| formula | space group | case | functional | remark | result | experimental value |
|---|---|---|---|---|---|---|
| Pb2TiSnO6 | I4mm | +1% uniaxial strain along [100] | PBEsol | - | energy relative to the unstrained cell 0.739 meV/atom; uniaxial stress, positive in tension 2.033 GPa | - |
| monoclinic Sc₅GaN₆ | P2/m | on the lattice of Sc5InN6 | PBEsol | - | computed smallest direct gap 0.287 eV | - |
| trigonal CrWHfN₃ | P3m1 | - | PW91 | not the ground state | computed band gap 0.0 eV | - |
| monoclinic Sc₂GaAlO₆ | Cm | +1.5% uniaxial strain along [100], other dimensions held | optB88-vdW | - | computed smallest direct gap 2.828 eV | - |
| rhombohedral TaZrCN | R3m | - | PBEsol | - | formation energy -1.2 eV per atom | - |
| trigonal Y₂Ge₂Te₅ | P-3m1 | - | vdW-DF-cx | - | electron effective mass 0.61 electron masses | - |
| cubic CoCu | Pm-3m | - | PBE | - | density of states within about 0.2 eV of the Fermi level 0.857 states/eV per atom; mean Fermi velocity 3.246 10⁵ m/s; spin polarisation near the Fermi level -72.36 %; largest spin moment on one atom 1.403 μB | - |
| hexagonal LaGaPb | P6₃/mmc | - | PBE | - | volume 28 Å³ per atom | - |
| orthorhombic Sr₂LuNbO₆ | Amm2 | - | PBE | doubtful: it includes the strain energy of another functional's geometry | formation energy -3.0 eV per atom | - |
| rock-salt lead telluride | Fm-3m | - | HSE06 | - | computed smallest direct gap 1.225 eV | smallest direct gap 0.32 eV (rocksalt, 300 K) |
| rhombohedral KScO₂ | R-3m | - | MACE-MPA-0 (machine-learned potential) | - | volume 14 Å³ per atom | - |
| tetragonal Al₂PAs | P-4m2 | - | PET-OMAD-S (machine-learned potential) | - | shear modulus (Hill average) 38.52 GPa; Young's modulus (Hill average) 98.87 GPa; elastic constant C11 137.0 GPa; elastic constant C12 33.91 GPa; elastic constant C13 58.67 GPa; elastic constant C33 108.2 GPa | - |
| hcp palladium | - | - | GFN1-xTB (tight binding) | - | volume 16 Å³ per atom | Pd (Fm-3m): volume 14.71 Å³/atom (diffraction) |
| trigonal InGa₃P₃As | P3m1 | - | PBEsol | - | formation energy -0.3 eV per atom | - |
| orthorhombic Sr₂Tl₂NP | Pmmm | at 2 GPa | PBEsol | - | density of states within about 0.2 eV of the Fermi level 0.500 states/eV per atom | - |
| Cu2O | Pn-3m | +2.4% biaxial strain in the (001) plane | GW (G0W0 from PBE) | - | computed band gap 0.9 eV | unstrained Cu2O (Pn-3m): band gap 2.17 eV (0 K) |